We ran r²SCAN+rVV10 on Sc3Ni5Cu7Cd3 (No. 38) and found that its bulk modulus is 128 GPa.

When Ca2CdO3 (No. 139) is calculated with r²SCAN+rVV10, the bulk modulus is 129 GPa.

We ran r²SCAN+rVV10 on AgTaS3 (No. 63) and found that its bulk modulus is 98 GPa.

We ran r²SCAN on ZrTiO4 (C2/c) and found that its bulk modulus is 224 GPa. Experiment gives ZrTiO4 (columbite-type (alpha-PbO2), disordered cations, Pbcn) a bulk modulus of 144 GPa (ceramic, 300 K, high-pressure x-ray diffraction).